First-principles data

compound, space group, case, functional, remark, result, experimental value
Nd2CuO4-type La2O4Pd, -, at 6 GPa, r²SCAN, -, atomic volume 14 Å³/atom, La2O4Pd (I4/mmm) at ambient pressure: volume = 14.82 Å³/atom (diffraction)
hexagonal AuBiSr, No. 194, -, r²SCAN, -, atomic volume 30 Å³/atom, volume = 28.80 Å³/atom (diffraction)
monoclinic Cl4Hf, No. 13, "uniaxially strained by -3% along [001], zero transverse strain", HSE06@PBE, -, computed bandgap 5.4 eV, -
Ga2AlN3, Immm, +0.5% uniaxial strain along [001], HSE06@PBE, -, "computed direct gap Eg,dir 2.553 eV", "Ga2AlN3 (alloy, P63mc): band gap = 4.09 eV (film, photoluminescence peak)"
orthorhombic NbO6Pb2Sc, No. 38, -, PBE, -, cell parameter a 8.110 Å; b-axis length 5.889 Å; length of lattice vector c 6.023 Å; mass density 7.484 g/cm3; avg. NN distance rNN 2.043 Å; shortest Pb nearest-neighbour distance 2.406 Å, -
tetragonal LaO3Sc, No. 140, -, MACE-MPA-0 (machine-learned potential), without LO-TO splitting, highest Γ-point phonon frequency 712 cm-1, -
Gd2CuO4, I4/mmm, +1.5% biaxial strain in the (001) plane, PBE, -, computed bandgap 0.0 eV, "unstrained Gd2CuO4 (I4/mmm): band gap = 1.41 eV (powder, diffuse reflectance)"
monoclinic LaLuO8Ta2, No. 3, -, PBEsol, doubtful, directionally averaged hole effective mass (harmonic mean) 2.412 m₀, -
Sn2SiC, P-6m2, -, MS2, -, DOS near EF (about ±0.2 eV) 0.594 states/eV per atom; Fermi-surface average of vF 5.439 10⁵ m/s, -
WMoTe4, C2/m, -0.75% uniaxial strain along [010], TASK, -, computed bandgap 1.0 eV, -
cubic ordered CdSe0.75S0.25, No. 221, +1% (001) biaxial strain, rSCAN, doubtful, DOS near EF (about ±0.2 eV) 0.043 states/eV per atom, -
orthorhombic BiO4Sb, No. 65, at 12 GPa, HSE06@PBE, -, computed bandgap 1.9 eV, -